Computed values

Crystal  Space group  System  Theory  Remark  Result  expt.
Ga1 O6 Sc3  R-3, No. 148  -  HSE06 with spin-orbit coupling where it matters, over all directions  -  electron effective mass 3.00 m_e  -
Al2 O6 Sr3  R3, No. 146  -  r2SCAN, harmonic  -  lowest optical phonon at Γ (negative if imaginary) by r2SCAN 38 cm⁻¹; highest phonon at Γ without the LO shift by r2SCAN 928 cm⁻¹; lowest phonon among the waves that double the cell (negative if imaginary) by r2SCAN -23 cm⁻¹; most imaginary phonon (negative, or 0 if there is none) by r2SCAN -23 cm⁻¹; top of the phonon spectrum by r2SCAN 947 cm⁻¹  -
Pt1 Tb2 Zn1  Fm-3m, No. 225  -  r2SCAN meta-GGA  -  density 11.06 g/cm³; energy above competing phases 45 meV/atom; states at Fermi level 0.43 per eV per atom  -
In1 Pd4 Sb1  Pnma, No. 62  (210) surface plane  r2SCAN meta-GGA  -  surface energy 1.04 J/m2  -
BaAs2P  C2  -  r2SCAN+rVV10  -  formation energy -0.78 eV/atom  -
B2 Ca1 Rh3  P6/mmm, No. 191  -  r2SCAN meta-GGA  -  volume 13.0 Å³/atom  volume 12.98 Å³/atom (diffraction)
Cd2 Mg4 N1  I41/amd, No. 141  -  r2SCAN meta-GGA  -  volume 17.7 Å³/atom  -
S1 Se1 Zn2  I-42d, No. 122  -  the study of doping limits (r2SCAN, against HSE06's band edges)  -  p-type doping limit above the valence-band top -0.40 eV; n-type doping limit below the conduction-band bottom -0.02 eV; lower doping limit -0.40 eV  -
In1 La1 Pd2  P63/mmc, No. 194  -  r2SCAN meta-GGA  -  calculated band gap 0.00 eV  -
Ga1 O6 Y3  Cmc21, No. 36  -  HSE06 hybrid DFT  -  calculated band gap 5.42 eV  band gap 5.49 eV (powder, UV-visible absorption)
In1 O6 Tl3  R-3, No. 148  -  r2SCAN+rVV10  -  formation energy -1.09 eV/atom  -
Ho2 S4 Zn1  Pnma, No. 62  Ca_{Ho} center  the study of a defect (r2SCAN, against HSE06's band edges)  -  defect's formation energy in mid-gap, under the growth that favours it -0.02 eV  -
Ba1 O12 Sr3 Ti4  I4mm, No. 107  In_{Ti} center  r2SCAN, against HSE06's band edges  -  defect's acceptor level, above the valence-band top 0.20 eV; defect's deepest level, from the nearer band edge 0.20 eV; peak of the defect's emission 2.30 eV; defect's classical barrier to capture 1.56 eV  -
As2 Ba1 Pd1  Cmcm, No. 63  (111) surface plane  r2SCAN meta-GGA  -  work function 3.77 eV  -
Sc10Se19  P42/n  -  r2SCAN+rVV10  -  formation energy -1.58 eV/atom  -
S3 Sb1 Sc1  R3m, No. 160  (01-18) surface plane  r2SCAN+rVV10  -  surface energy 0.49 J/m2  -
pyrochlore Sm2Pt2O7  -  -  r2SCAN meta-GGA  -  volume 12.6 Å³/atom  -
Ca1 Sn4 Te5  I4/mmm, No. 139  -  r2SCAN+rVV10  -  bulk modulus 45 GPa  -
Cr1 Si1 Te3  R-3, No. 148  -  r2SCAN meta-GGA  -  volume 29.4 Å³/atom  -
Ag2 Ge1 Mg1 Te4  I-42m, No. 121  -  a search for surface states (r2SCAN)  a narrow gap among heavy atoms, without spin-orbit coupling  calculated semilocal surface band gap 0.38 eV  -
Al1 Bi1 Se3  Ama2, No. 40  -  a calculation of effective masses (r2SCAN on HSE06+D3's structure, without spin-orbit coupling)  -  distance from the holes' edge to the other spin's 0.00 eV  -
Cu1 In1 Mg1 Te3  P-4, No. 81  (102) surface plane  r2SCAN meta-GGA  -  surface energy 0.42 J/m2  -
Ag8 In3  C2/m, No. 12  -  r2SCAN meta-GGA  -  formation energy -0.04 eV/atom  -
Co1 Ir4  I4/m, No. 87  (101) surface plane  r2SCAN meta-GGA  -  surface energy 2.91 J/m2  -